1. In$_2$AlN$_3$ (space group P3m1), at 5 GPa: B1WC computed minimum direct band gap 1.510 eV
2. InS (space group R3m), -2.4% biaxial strain in the (0001) plane: BEEF-vdW atomic volume 28.2 Å^3/atom [measured: unstrained InS (Pnnm): volume = 23.29 Å³/atom (diffraction)]
3. LiFeF$_4$ (space group Cmmm), +1.6% uniaxial strain along [100]: r²SCAN atomic volume 10.9 Å^3/atom
4. ordered Cd$_{0.25}$Hg$_{0.5}$Zn$_{0.25}$Te (space group P$\bar{4}$m2): PET-OMat-S (machine-learned potential) ΔH$_f$ -0.30 eV atom⁻¹
5. CaCuAl (space group I4/mmm): GGA-PBEsol bulk elastic modulus 52 GPa
6. SnBi$_2$Te$_4$ (space group R$\bar{3}$m): GFN1-xTB (tight binding) lowest optical-branch frequency at the BZ center (negative for an imaginary mode) 29.74 cm^-1
7. Bi2Se3 (space group C2/m): rVV10 atomic volume 30.0 Å^3/atom [measured: Bi2Se3 (R-3m): volume = 28.38 Å³/atom (diffraction)]
8. MgZn$_2$O$_3$ (space group P3m1), at 5 GPa: PET-OMAD-S+D3(BJ) (machine-learned potential) average lattice thermal conductivity at room temperature 29.95 W m⁻¹ K⁻¹, lattice thermal conductivity perpendicular to the c axis at room temperature 33.22 W m⁻¹ K⁻¹, phonon thermal conductivity along the c-axis at room temperature 23.41 W m⁻¹ K⁻¹, orientation-averaged phonon thermal conductivity at room temperature for isotopically pure material 32.15 W m⁻¹ K⁻¹
9. V3Cu2 (space group I4/mmm), at 3 GPa: GGA-PBEsol atomic volume 12.1 Å^3/atom
10. K$_2$SnH$_6$ (space group Fm$\bar{3}$m): r2SCAN+SOC atomic volume 15.4 Å^3/atom
11. Pd$_2$RhAl (space group P4/mmm): r²SCAN calculated density 10.01 g/cm^3, mean nearest-neighbor separation 2.683 angstrom, unit cell dimension a 3.794 angstrom, cell parameter along the c axis 3.950 angstrom, mean bond length between the Pd site and its 12 nearest neighbours 2.720 angstrom
12. Cd3HgSeTe3 (space group R3m): PET-OMAD-S (machine-learned potential) bulk elastic modulus 42 GPa